Simulation summary

Calculations on Cd$_{4}$Hg$_{3}$S$_{6}$Se (R3m, no. 160) (at p = 4 GPa) with PBEsol (remark: without LO-TO splitting) yield a highest Γ-point phonon frequency of 316 cm⁻¹.
Calculations on CsKLi$_{2}$ZrSe$_{4}$ (P2, no. 3) (-3% strain along [100], no Poisson relaxation) with PBEsol (remark: without LO-TO splitting) yield a highest Γ-point phonon frequency of 440 cm⁻¹.
Calculations on CaCo2SiP (I4mm) with HISS (remark: without LO-TO splitting) yield a highest Γ-point phonon frequency of 420 cm⁻¹.
Calculations on Al5P4As (Imm2) with r2SCAN (remark: without LO-TO splitting) yield a highest Γ-point phonon frequency of 453 cm⁻¹.
Calculations on Al$_{6}$As$_{5}$Sb (P$\bar{4}$m2, no. 115) (at p = 3 GPa) with PBEsol (remark: without LO-TO splitting) yield a highest Γ-point phonon frequency of 391 cm⁻¹.
With rVV10, we obtain for SnBr$_{2}$I$_{2}$ (C2/c, no. 15) (at p = 3 GPa) (remark: without LO-TO splitting) a highest Γ-point phonon frequency of 244 cm⁻¹.
Calculations on TaTe$_{4}$ (P4/mcc, no. 124) (uniaxial strain ε = +0.8% along [001]) with optB88-vdW (remark: without LO-TO splitting) yield a highest Γ-point phonon frequency of 170 cm⁻¹.
Calculations on In$_{6}$AlAs$_{7}$ (I$\bar{4}$m2, no. 119) with PET-MAD-S 1.6 (machine-learned potential) (remark: without LO-TO splitting) yield a highest Γ-point phonon frequency of 350 cm⁻¹.
Calculations on TiIr (Cmcm) with PBEsol (remark: without LO-TO splitting) yield a highest Γ-point phonon frequency of 303 cm⁻¹.
With SevenNet-0 (machine-learned potential), we obtain for Ti$_{2}$Pt$_{2}$Ni$_{2}$InAl (P$\bar{4}$m2, no. 115) (+1% strain along [001], no Poisson relaxation) (remark: without LO-TO splitting) a highest Γ-point phonon frequency of 281 cm⁻¹.
In experiments on GaN (F-43m), the highest zone-centre phonon is 552 cm⁻¹. With PBEsol, we obtain for beta-GaN (remark: without LO-TO splitting) a highest Γ-point phonon frequency of 534 cm⁻¹.
With r2SCAN, we obtain for LuTaO$_{4}$ (I4$_{1}$/a, no. 88) (remark: without LO-TO splitting) a highest Γ-point phonon frequency of 816 cm⁻¹.
With rVV10, we obtain for ZrV$_{2}$S$_{4}$Se$_{2}$ (P$\bar{3}$m1, no. 164) ((0001) in-plane biaxial strain of -1.5%) (remark: without LO-TO splitting) a highest Γ-point phonon frequency of 371 cm⁻¹.
With HSE06, we obtain for Ca$_{2}$MgO$_{3}$ (P$\bar{3}$m1, no. 164) (remark: without LO-TO splitting) a highest Γ-point phonon frequency of 574 cm⁻¹.
With HSE06, we obtain for ScPt$_{2}$In (P4/mmm, no. 123) (remark: without LO-TO splitting) a highest Γ-point phonon frequency of 300 cm⁻¹.
Calculations on Sr$_{2}$HfPtO$_{6}$ (C2/m, no. 12) ((001) in-plane biaxial strain of +1.5%) with PBEsol (remark: without LO-TO splitting) yield a highest Γ-point phonon frequency of 789 cm⁻¹.